Computed values

monoclinic HfVNb₂N₄ [P2/m], -0.8% equibiaxial strain in (100); PET-OMAD-S (machine-learned potential); ΔE vs. the undeformed cell 1.720 meV per atom; average in-plane stress (tensile positive) -3.284 GPa
rhombohedral copper gallium oxide [R3̄m], in the unit cell of CuInO₂; HSE; calculated energy band gap 1.23 eV; vs experimental value: unstrained CuGaO2 (delafossite): optical gap 3.6 eV (direct absorption edge)
InGa5P5As [P3m1], +2% uniaxial strain along [0001], other dimensions held; HSE06@PBE; calculated energy band gap 1.27 eV
trigonal AuCuSn₂ [P3̄m1]; revPBE; near-Fermi-level density of states (DOS, window half-width ≈ 0.2 eV) 0.339 states/eV per atom; mean carrier speed at the Fermi energy 11.07 10⁵ m/s
tetragonal CdSn₃O₄ [P4mm]; rev-vdW-DF2; unit cell dimension a 3.920 angstrom; c-axis length 9.392 angstrom; theoretical density 6.128 g/cm^3; average distance from each atom to its closest neighbor 2.230 angstrom
HfMoSe₂Te₂, 2D sheet; r²SCAN (remark: doubtful); work function φ 4.62 eV
rhombohedral copper iron selenide [R3̄m], R3̄m before relaxation; PET-OMat-S (machine-learned potential); elastic stiffness coefficient c44 22.37 GPa; Poisson's ratio (Hill) 0.357; isotropic aggregate V_P 3.845 km s⁻¹; isotropic aggregate V_S 1.814 km s⁻¹; Debye temperature Θ_D from the average sound velocity 236.8 K
SnMgO₂, 2D sheet, biaxially strained in plane by -2%; r²SCAN (remark: doubtful); maximum first-shell bond length around oxygen 2.759 angstrom
hexagonal H₄AsF [P6₃mc]; GGA-PBE (remark: doubtful); harmonic average of the effective mass of holes over crystal directions 4.180 m_0
rhombohedral ScGa₂AlO₆ [R3], -1.5% equibiaxial strain in (0001); r²SCAN+rVV10; calculated E_g (direct) 4.626 eV
stannite Cu₂CdSiTe₄ [I4̄2m]; r²SCAN; formation enthalpy -0.24 eV atom⁻¹
orthorhombic HfGeW₂O₁₀ [Pmm2], -2% equibiaxial strain in (001); SevenNet-l3i5 (machine-learned potential); ΔE vs. the undeformed cell 14.83 meV per atom; average in-plane stress (tensile positive) -9.258 GPa
inverse perovskite Ti₃InN, at 1.5 GPa; GGA-PBEsol; calculated energy band gap 0.00 eV
Y4AsO4Cl [P2/m], -0.5% uniaxial strain along [010]; GGA-PBE; calculated energy band gap 0.89 eV
cubic TiCo [Pm3̄m], in the unit cell of TiOs; PET-OMat-S (machine-learned potential); incompressibility 124 GPa; vs experimental value: unstrained TiCo (Pm-3m): bulk modulus 154 GPa
cubic Ca₂AuN [Fm3̄m], at 5 GPa; MACE-MPA-0 (machine-learned potential); mean atomic volume 18.7 Å³/atom; vs experimental value: Ca2AuN (Cmcm) at ambient pressure: volume 19.89 Å³/atom (diffraction)
antifluorite potassium telluride; GGA-PBE (remark: doubtful); harmonic average of the effective mass of holes over crystal directions 2.520 m_0
T1-phase NaNbO3 [Cmcm]; GGA-PBE (remark: doubtful: it includes the strain energy of another functional's geometry); formation enthalpy -2.50 eV atom⁻¹; vs experimental value: NaNbO3 (Pbcm): formation enthalpy -1315.9 kJ/mol (298 K)
trigonal NbWS₃Se [P3m1], -2% [112̄0] uniaxial strain; PBE+D3(BJ); mean atomic volume 18.4 Å³/atom
tetragonal YAl₄N₅ [I4/m]; GGA-PBEsol; electron effective mass 0.40 m_0
W2C [P-31m], +1.5% biaxial strain in the (0001) plane; PET-OMAD-S (machine-learned potential); mean atomic volume 12.5 Å³/atom
rhombohedral CdHfP₂ [R3m], at 1 GPa; r²SCAN+rVV10; calculated E_g (direct) 1.929 eV
CsCl-type PtMn, at 10 GPa; LAK; calculated energy band gap 0.00 eV; vs experimental value: PtMn (P4/mmm) at ambient pressure: band gap 0 eV (metallic, no gap)
dhcp aluminum, +2% equibiaxial strain in (0001); GGA-PBEsol; strain perpendicular to the (0001) plane -1.460 %